Within HSE06 hybrid DFT, Li2RbOCl (space group P4/mmm) is found to have an onset of strong absorption (10 per μm) of 5.173 eV, a reflectance at 589 nm of 6.033 %, a refractive index at 589 nm of 1.651, an extinction coefficient at 589 nm of 0.000, a refractive index at 193 nm of 1.781 and an extinction coefficient at 193 nm of 0.426.

Within HSE06+D3, SO2 (space group P21) (at 6 GPa) is found to have a theoretical band gap of 3.27 eV.

CuPdLa2Ge2 (space group P-6m2) was studied in GGA-PBEsol (remark: doubtful: two programs disagree under PBEsol), where its resistivity times mean free path, ρλ (along c) equals 105.3 10⁻¹⁶ Ω m².

B2CS (space group I-42d) was studied in GLLB-SC, where its mean electron effective mass equals 0.37 m_e.

Within GW (G0W0@r2SCAN), BeCd3S3Te (space group R3m) is found to have a theoretical band gap of 2.26 eV.

Within PET-MAD-S 1.6 (machine-learned potential), ZrLiNaF6 (space group P312) is found to have a formation energy of -3.67 eV/atom.

Within PET-OMat-S+D3(BJ) (machine-learned potential), BiSbSTeSe (space group Cm) (+1% biaxial strain in the (100) plane) is found to have a lowest optical phonon at the zone centre (negative if imaginary) of 43.30 cm⁻¹.

Within r2SCAN+SOC, TaTi5C3N3 (space group P4mm) is found to have a density of states within about 0.4 eV of the Fermi level of 0.321 states/eV per atom.

As measured, Ga2O3 (C2/m) has a volume of 10.44 Å³/atom (273 K, diffraction). β-Ga2O3 (space group C2/m) was studied in r2SCAN meta-GGA, where its volume equals 10.6 Å³/atom.

Within HSE06 hybrid DFT, Ca4Sr2TeSe5 (space group C2) is found to have a theoretical band gap of 2.83 eV.

Within HSEsol, KBiSeTe (space group R3m) is found to have a volume of 32.6 Å³/atom.

InGa2AlSb4 (space group P-42m) (-1% biaxial strain in the (001) plane) was studied in r2SCAN meta-GGA (remark: without LO-TO splitting), where its highest zone-center phonon frequency equals 315 cm-1.